DFT results

Experimentally, Al1 Cr4 Cu1 S8 (F-43m) has an ordered moment of 2.2 μB (for Cr, 2 K, powder neutron diffraction). Calculations on Al1 Cr4 Cu1 S8 (F-43m, no. 216) with DFT-PBE yield a largest spin moment on one atom of 2.668 μB.
With DFT-r2SCAN, we obtain for a nanosheet of ordered VS1.5Se0.5 a largest spin moment on one atom of 1.044 μB.
With DFT-PBEsol, we obtain for Ag1 Co2 Li3 O6 (C2/m, no. 12) a largest spin moment on one atom of 0.124 μB.
With PBE+U, we obtain for CsK2MnF5 (P4/mbm) a largest spin moment on one atom of 4.600 μB.
With DFT-PBE, we obtain for Y2FeC4 (Ibam) a largest spin moment on one atom of 0.000 μB.
Calculations on Mn1 O4 Si1 (Cmmm, no. 65) with DFT-PBE yield a largest spin moment on one atom of 2.563 μB.
Calculations on Ba2 O6 Ru1 Ti1 (P4/mmm, no. 123) with DFT-HSE06 (remark: doubtful) yield a largest spin moment on one atom of 1.109 μB.
With DFT-r2SCAN, we obtain for Fe1 O8 Tl2 V2 (P4bm, no. 100) a largest spin moment on one atom of 3.270 μB.